Mg4Cl5F3 (space group P-43m) by r2SCAN → volume 16.9 Å³/atom
Hf3N2 (space group R3m), -0.8% biaxial strain in the (10-10) plane by CHGNet 0.3.0 (machine-learned potential) → volume 14.0 Å³/atom
ordered W0.5Mo0.5Se2 (space group P-6m2), +1.6% biaxial strain in the (0001) plane by LDA → volume 19.9 Å³/atom
Heusler Ni2MgSn by MACE-MPA-0 (machine-learned potential) → volume 14.6 Å³/atom; vs experimental value: volume 14.17 Å³/atom (diffraction)
Bi2TiAlO6 (space group Amm2), +2% uniaxial strain along [010] by SevenNet-0 (machine-learned potential) → volume 12.5 Å³/atom
Mo3FeN4 (space group P2/m), -3% uniaxial strain along [010] by MACE-MPA-0 (machine-learned potential) → volume 9.4 Å³/atom
indium monophosphide by vdW-DF2 → volume 29.0 Å³/atom; vs experimental value: volume 25.41 Å³/atom (diffraction)
Na4RuPtSb4 (space group C2/m), +1.5% uniaxial strain along [010] by BLYP → volume 27.9 Å³/atom
Sb2GaN3 (space group P3m1) by PBEsol → volume 16.8 Å³/atom
ScAl4BN6 (space group P3m1) by SevenNet-l3i5 (machine-learned potential) → volume 10.6 Å³/atom
SnSi5Ge6 (space group P3m1), +3% biaxial strain in the (0001) plane by r2SCAN → volume 23.7 Å³/atom
GeSi2C2Sn (space group Cm), +1.5% uniaxial strain along [010] by PBEsol → volume 15.2 Å³/atom